## gallium aluminum oxide GaAlO₃ (space group R3m)
DFT-PBEsol results
remark: without LO-TO splitting
ω_max(Γ): 769 cm^-1

## Pd₂Co₃Pt₂Ni intermetallic (space group I4̄m2)
EAM (force field) results
remark: without LO-TO splitting
ω_max(Γ): 258 cm^-1

## Fe₃Pt₄In intermetallic (space group Pmmm)
DFT (LDA) results
remark: without LO-TO splitting
ω_max(Γ): 237 cm^-1

## Ru9Pt (space group P-6m2)
MACE-MPA-0 (machine-learned potential) results
remark: without LO-TO splitting
ω_max(Γ): 223 cm^-1

## WNb₅Al₂ intermetallic (space group P4̄m2)
PET-OMat-S (machine-learned potential) results
remark: without LO-TO splitting
ω_max(Γ): 298 cm^-1

## C₈H₁₂O₄ (space group P1̄), under an applied pressure of 2 GPa
rVV10 results
remark: without LO-TO splitting
ω_max(Γ): 3459 cm^-1

## Al₂IrMn₂PtRh₂ (space group P4̄m2)
DFT-PBEsol results
remark: without LO-TO splitting
ω_max(Γ): 349 cm^-1

## ClO₃RbRe (space group P2₁/m)
MACE-MPA-0 (machine-learned potential) results
remark: doubtful: it relaxed to a cell whose proportions differ from the given one's by over 8%; without LO-TO splitting
ω_max(Γ): 974 cm^-1

## Cu₈Pb intermetallic (space group I4/mmm)
SevenNet-0 (machine-learned potential) results
remark: without LO-TO splitting
ω_max(Γ): 205 cm^-1

## C2H6N10O2 (space group P-1)
PET-OMat-S+D3(BJ) (machine-learned potential) results
remark: without LO-TO splitting
ω_max(Γ): 2892 cm^-1

## CaAgGa₃ intermetallic (space group I4̄m2)
DFT-PBEsol results
remark: without LO-TO splitting
ω_max(Γ): 238 cm^-1

## rock salt InN, -2.4% (001) biaxial strain
DFT-PBEsol results
remark: without LO-TO splitting
ω_max(Γ): 361 cm^-1
experiment: InN (F-43m): highest zone-centre phonon = 457 cm⁻¹ (film, Raman scattering)

## chromium vanadium zinc nitride CrV₂ZnN (space group P4/mmm)
SevenNet-0 (machine-learned potential) results
remark: without LO-TO splitting
ω_max(Γ): 648 cm^-1

## Co₄PtPd₄ intermetallic (space group I4/mmm)
MACE-MPA-0 (machine-learned potential) results
remark: without LO-TO splitting
ω_max(Γ): 220 cm^-1

## SrPd₂CdAl intermetallic (space group I4̄m2)
DFT-HSE06 results
remark: without LO-TO splitting
ω_max(Γ): 209 cm^-1

## SrAgTeBr (space group P4/nmm)
PET-OMat-S (machine-learned potential) results
remark: without LO-TO splitting
ω_max(Γ): 153 cm^-1

## CsNa₂SbSe₄ (space group I4̄2m)
DFT-PBEsol results
remark: without LO-TO splitting
ω_max(Γ): 250 cm^-1

## TiZnCu intermetallic (space group P6/mmm)
PET-OMAD-S (machine-learned potential) results
remark: without LO-TO splitting
ω_max(Γ): 291 cm^-1

## CuPt-ordered AsGa₂P, under an applied pressure of 1 GPa
DFT-PBEsol results
remark: without LO-TO splitting
ω_max(Γ): 356 cm^-1

## lithium aluminum niobium oxide LiAl₂NbO₆ (space group R3)
DFT-PBEsol results
remark: without LO-TO splitting
ω_max(Γ): 733 cm^-1

## TiHf5NiPt (space group Pmm2)
SevenNet-0 (machine-learned potential) results
remark: without LO-TO splitting
ω_max(Γ): 222 cm^-1

## Ge₄SeSn₂Te₅ (space group P3m1)
MACE-MPA-0 (machine-learned potential) results
remark: without LO-TO splitting
ω_max(Γ): 177 cm^-1

## strontium gold sulfide SrAuS₂ (space group C2/m)
MACE-MPA-0 (machine-learned potential) results
remark: without LO-TO splitting
ω_max(Γ): 314 cm^-1

## magnesium platinum boride Mg₂Pt₄B (space group Cmmm)
DFT-PBEsol results
remark: without LO-TO splitting
ω_max(Γ): 575 cm^-1